Computed values

Au₅Zn intermetallic (P-62m, hexagonal), under uniaxial strain of -1.5% in the [0001] direction by optB88-vdW → density of states within about 0.2 eV of the Fermi level 0.272 states/eV per atom
C16H4Cl4Bi4 (P-1) by DFT (LDA) → density of states within about 0.4 eV of the Fermi level 0.073 states/eV per atom
barium gadolinium selenide (BaGd₂Se₃) (C2/m, monoclinic), (100) plane strained biaxially by +0.8% by DFT (PBEsol) → volume 27 Å³/atom
scandium yttrium gallium nitride (Sc₃Y₂Ga₂N₇) (R3m, rhombohedral), (0001) plane strained biaxially by -2.4% by DFT (PBEsol) → energy relative to the unstrained cell 19.71 meV/atom, mean in-plane stress, positive in tension -11.63 GPa
Fe₃Mn₂Ni intermetallic (C2/m, monoclinic), at 9 GPa by MACE-MPA-0 (machine-learned potential) → volume 10 Å³/atom
BeZn3Te4 (I-42m) by DFT (PBEsol) → elastic constant C33 76.56 GPa, elastic constant C44 35.97 GPa, Poisson's ratio (Hill average) 0.280, longitudinal speed of sound in a polycrystal 3.989 km/s, transverse speed of sound in a polycrystal 2.206 km/s, elastic Debye temperature 245.9 K
yttrium germanide (YGe₃) (I4/mmm, tetragonal) by MACE-MPA-0 (machine-learned potential) → shear modulus (Hill average) 24.42 GPa, Young's modulus (Hill average) 64.29 GPa, elastic constant C11 67.56 GPa, elastic constant C12 49.95 GPa, elastic constant C13 48.32 GPa, elastic constant C33 107.6 GPa
titanium niobium nitride (Ti₄NbN₄) (I4/m, tetragonal) by hybrid DFT (HSE06) → elastic constant C33 494.4 GPa, elastic constant C44 146.1 GPa, Poisson's ratio (Hill average) 0.255, longitudinal speed of sound in a polycrystal 9.093 km/s, transverse speed of sound in a polycrystal 5.213 km/s, elastic Debye temperature 788.1 K
CH₃N₃O₂Se (P-1, triclinic), (010) plane strained biaxially by -0.8% by r2SCAN+D3(BJ) → volume 12 Å³/atom
methylammonium hexafluorosilicate (C2/c, monoclinic), at 3 GPa by evGW0@r2SCAN → calculated band gap 11.8 eV
In₃GaSe₃S (R3m, rhombohedral) by SevenNet-l3i5+D3(BJ) (machine-learned potential) → volume 28 Å³/atom
lanthanum yttrium aluminum oxide (La₂YAlO₆) (I4/m, tetragonal) by DFT (r2SCAN) → volume 13 Å³/atom
SrPtPb intermetallic (P2₁3, cubic) by PET-OMat-S (machine-learned potential) → volume 31 Å³/atom
YAu₂GaAl intermetallic (P4/nmm, tetragonal), under biaxial strain of +1.6% in the (001) plane, other dimensions fixed by DFT (r2SCAN) → density of states within about 0.2 eV of the Fermi level 0.441 states/eV per atom, mean in-plane stress, positive in tension 3.416 GPa
B1 cadmium telluride, (111) plane strained biaxially by -0.75% by vdW-DF3-opt2 → volume 28 Å³/atom [experiment: unstrained CdTe (F-43m): volume 34.01 Å³/atom (diffraction)]
TaMnNi₂ intermetallic (I4/mmm, tetragonal) by BEEF-vdW → volume 13 Å³/atom
SnPt₂S₃Se₃ (P3m1, trigonal), (0001) plane strained biaxially by -1.6% by evGW0@r2SCAN → calculated band gap 1.4 eV
Eu2H3Cl (P-3m1), +1.6% biaxial strain in the (0001) plane by DFT (PBEsol) → strain normal to the (0001) plane -1.050 %
In2Al3AsBi4 (R3m), on the lattice of In2Al3AsSb4 by optB88-vdW → calculated band gap 0.0 eV
holmium cobalt boride (HoCo₃B₂) (P6/mmm, hexagonal) by PBEsol+SOC → magnetic moment 0.6 μB/atom [experiment: saturation moment per atom 1.627 μB (magnetization at 4.2 K up to 7 T)]
ScSF (P6₃/mmc, hexagonal) by DFT (r2SCAN) → volume 15 Å³/atom
cesium rubidium potassium arsenide (Cs₄RbKAs₂) (P-6m2, hexagonal) by PBEsol+D3(BJ) → density of states within about 0.2 eV of the Fermi level 0.442 states/eV per atom
AlB2-type niobium diboride (P6/mmm, hexagonal) by DFT (LDA) → density of states within about 0.2 eV of the Fermi level 0.345 states/eV per atom, mean Fermi velocity 8.169 10⁵ m/s
Ca2As2O7 (P-1) by PBE0-1/3 → calculated smallest direct gap 7.167 eV, median energy of the optical transitions 13.66 eV